{"formula": "A15 trivanadium silicide", "sg": "Pm-3n, #223", "xc": "PET-OMAD-S (machine-learned potential)", "remark": "without LO-TO splitting", "highest zone-center phonon frequency [cm-1]": 353}
{"formula": "CV2", "sg": "P-3m1, #164", "xc": "PBE", "density of states within about 0.2 eV of the Fermi level [states/eV per atom]": 0.533, "mean Fermi velocity [10⁵ m/s]": 2.168}
{"formula": "AlB2-type ZrB2", "sg": "P6/mmm", "case": "at 5 GPa", "xc": "PET-OMAD-S (machine-learned potential)", "elastic constant C44 [GPa]": 238.3, "Poisson's ratio (Hill average)": 0.152, "longitudinal speed of sound in a polycrystal [km/s]": 9.034, "transverse speed of sound in a polycrystal [km/s]": 5.788, "elastic Debye temperature [K]": 882.9, "lab value": "ZrB2 (P6/mmm) at ambient pressure: C44 247.5 GPa (single crystal, 300 K), Poisson's ratio 0.144 (298 K), Debye temperature 585 K (calorimetric, low temperature, acoustic modes only convention, low-temperature heat capacity)"}
{"formula": "osmium(IV) oxide", "sg": "P42/mnm, #136", "case": "at 7.5 GPa", "xc": "PBEsol", "elastic constant C33 [GPa]": 753.6, "elastic constant C44 [GPa]": 100.3, "Poisson's ratio (Hill average)": 0.393}
{"formula": "ordered Mg0.5Zn0.5O", "sg": "P-6m2, #187", "case": "-1% biaxial strain in the (0001) plane", "xc": "PBEsol", "lowest optical phonon at the zone centre (negative if imaginary) [cm⁻¹]": 189.3, "mean lattice thermal conductivity at 300 K [W/(m K)]": 26.92, "lattice thermal conductivity across the c axis at 300 K [W/(m K)]": 22.22, "lattice thermal conductivity along the c axis at 300 K [W/(m K)]": 36.30, "mean lattice thermal conductivity at 300 K with a single isotope of each element [W/(m K)]": 28.05}
{"formula": "S4SnTi", "sg": "I-4, #82", "xc": "PET-OMAD-S (machine-learned potential)", "volume [Å³/atom]": 25.7}
{"formula": "gallium monoarsenide", "case": "+1.5% biaxial strain in the (111) plane", "xc": "PBEsol", "energy relative to the unstrained cell [meV/atom]": 4.844, "mean in-plane stress, positive in tension [GPa]": 2.221}
{"formula": "B2 cobalt monoaluminide", "sg": "Pm-3m, #221", "xc": "r²SCAN", "volume [Å³/atom]": 11.2}
{"formula": "ordered TaAs0.5P0.5", "sg": "P-6m2, #187", "xc": "r²SCAN", "bulk modulus [GPa]": 197}
{"formula": "L12 Pt3Sc", "xc": "LDA", "remark": "without LO-TO splitting", "highest zone-center phonon frequency [cm-1]": 238}
{"formula": "dolomite C2CaMgO6", "sg": "R-3, #148", "case": "at 9 GPa", "xc": "PBE", "mean electron effective mass [m_e]": 2.07}
{"formula": "theta-TaN", "sg": "P-6m2", "xc": "r²SCAN", "lattice constant a [Å]": 2.936, "lattice constant c [Å]": 2.885, "density [g/cm³]": 15.03, "mean distance to the nearest neighbour [Å]": 2.226, "shortest distance from Ta to its first shell of neighbours [Å]": 2.226, "longest distance from Ta to its first shell of neighbours [Å]": 2.226, "lab value": "a = 2.938, c = 2.883 Å (diffraction); TaN (hexagonal): density 13.7 g/cm³ (298 K)"}
{"formula": "hcp Mg", "sg": "P63/mmc", "xc": "PBEsol", "volume [Å³/atom]": 22.5, "lab value": "volume 23.79 Å³/atom (diffraction)"}
{"formula": "zinc-blende ZnSe", "sg": "F-43m", "case": "+0.8% biaxial strain in the (001) plane", "xc": "Stillinger-Weber (force field)", "remark": "without LO-TO splitting", "highest zone-center phonon frequency [cm-1]": 337, "lab value": "unstrained ZnSe (zinc blende, F-43m): highest zone-centre phonon 205 cm⁻¹ (powder, 300 K, Raman scattering)"}
{"formula": "rock-salt titanium(IV) carbide", "xc": "WC", "volume [Å³/atom]": 9.9, "lab value": "volume 10.13 Å³/atom (diffraction)"}
{"formula": "rock-salt LaS", "sg": "Fm-3m", "xc": "PBEsol", "phonon-limited resistivity at 300 K [μΩ cm]": 14.5, "lab value": "resistivity 30 μΩ cm (NaCl type)"}
{"formula": "tetragonal lead titanium oxide", "sg": "P4mm, #99", "case": "-0.8% biaxial strain in the (001) plane", "xc": "PBEsol", "strain normal to the (001) plane [%]": 2.804}
{"formula": "aluminium arsenide", "case": "at 4 GPa", "xc": "LDA", "mean electron effective mass [m_e]": 0.30, "lab value": "AlAs (zincblende, F-43m) at ambient pressure: electron mass 0.35 m_e (300 K)"}
{"formula": "silver aluminum disulfide", "sg": "P3m1, #156", "case": "+1.5% uniaxial strain along [0001]", "xc": "PBE", "calculated band gap [eV]": 1.56, "lab value": "unstrained AgAlS2 (chalcopyrite, I-42d): band gap 3.13 eV"}
{"formula": "Ga3N2P", "sg": "Imm2, #44", "xc": "PBE+D3(BJ)", "calculated smallest direct gap [eV]": 0.240}
{"formula": "delta-tungsten monocarbide", "xc": "CHGNet 0.3.0 (machine-learned potential)", "volume [Å³/atom]": 10.6, "lab value": "volume 10.32 Å³/atom (diffraction)"}
{"formula": "W2Nb", "sg": "P-3m1", "xc": "PBE", "density of states within about 0.2 eV of the Fermi level [states/eV per atom]": 0.442, "mean Fermi velocity [10⁵ m/s]": 8.041}
{"formula": "ordered In0.5Al0.5N", "sg": "R3m, #160", "case": "-3% biaxial strain in the (0001) plane", "xc": "PBE", "hole mass (harmonic mean over directions) [m_e]": 0.348}
{"formula": "rock-salt YSe", "sg": "Fm-3m", "case": "-1% biaxial strain in the (001) plane", "xc": "PBEsol", "resistivity from phonons at 300 K (in the basal plane) [μΩ cm]": 25.55, "resistivity from phonons at 300 K (along c) [μΩ cm]": 30.27, "electron-phonon coupling constant λ": 0.743, "electrons' mean free path at 300 K [nm]": 3.967}
{"formula": "gold", "case": "-1% biaxial strain in the (001) plane", "xc": "r²SCAN", "volume [Å³/atom]": 17.5, "lab value": "unstrained Au (Fm-3m): volume 16.88 Å³/atom (293 K, diffraction)"}
{"formula": "PbZnS2", "sg": "P-4m2", "xc": "PET-OMAD-S (machine-learned potential)", "lowest optical phonon at the zone centre (negative if imaginary) [cm⁻¹]": 47.26}
{"formula": "platinum", "case": "at 2.5 GPa", "xc": "PBEsol", "density of states within about 0.2 eV of the Fermi level [states/eV per atom]": 1.764, "mean Fermi velocity [10⁵ m/s]": 4.358, "shear modulus (Hill average) [GPa]": 71.15, "Young's modulus (Hill average) [GPa]": 198.0, "elastic constant C11 [GPa]": 376.1, "elastic constant C12 [GPa]": 267.0, "lab value": "Pt (Fm-3m) at ambient pressure: Young's modulus 173 GPa (293 K, 99.9% Pt); Pt (cubic, Fm-3m) at ambient pressure: C12 251 GPa (single crystal, 298 K); Pt (fcc, Fm-3m) at ambient pressure: shear modulus 61 GPa (commercial purity), C11 347 GPa"}
{"formula": "hcp zinc metal", "sg": "P63/mmc, #194", "case": "+4.5% biaxial strain in the (11-20) plane", "xc": "r²SCAN", "density of states within about 0.2 eV of the Fermi level [states/eV per atom]": 0.214, "mean Fermi velocity [10⁵ m/s]": 13.57, "Drude plasma energy (mean over directions) [eV]": 8.837, "resistivity times mean free path, ρλ (mean over directions) [10⁻¹⁶ Ω m²]": 9.771, "energy relative to the unstrained cell [meV/atom]": 31.17, "mean in-plane stress, positive in tension [GPa]": 6.556, "lab value": "unstrained Zn (P63/mmc): plasma energy 10.01 eV"}
{"formula": "NiRuAl2", "sg": "P4/mmm", "xc": "PBEsol", "elastic constant C13 [GPa]": 125.7, "elastic constant C33 [GPa]": 335.3, "elastic constant C44 [GPa]": 115.8, "Poisson's ratio (Hill average)": 0.262, "longitudinal speed of sound in a polycrystal [km/s]": 6.895, "transverse speed of sound in a polycrystal [km/s]": 3.918}
{"formula": "ScAlP2", "sg": "P3m1", "xc": "LDA", "shear modulus (Hill average) [GPa]": 16.06, "Young's modulus (Hill average) [GPa]": 45.03, "elastic constant C11 [GPa]": 106.7, "elastic constant C12 [GPa]": 56.85, "elastic constant C13 [GPa]": 63.11}
{"formula": "Ca3PbS4", "sg": "Pm-3m, #221", "xc": "PET-OMAD-S (machine-learned potential)", "shear modulus (Hill average) [GPa]": 34.68, "Young's modulus (Hill average) [GPa]": 86.92, "highest zone-centre vibration of the computed cell [cm⁻¹]": 216.2, "energy of mixing from CaS and PbS in the Fm-3m structure [meV/atom]": 15.77, "Poisson's ratio (Hill average)": 0.253, "longitudinal speed of sound in a polycrystal [km/s]": 5.091}
{"formula": "Li2MoO4", "sg": "Fd-3m", "xc": "RPBE", "remark": "doubtful", "hole mass (harmonic mean over directions) [m_e]": 1.913}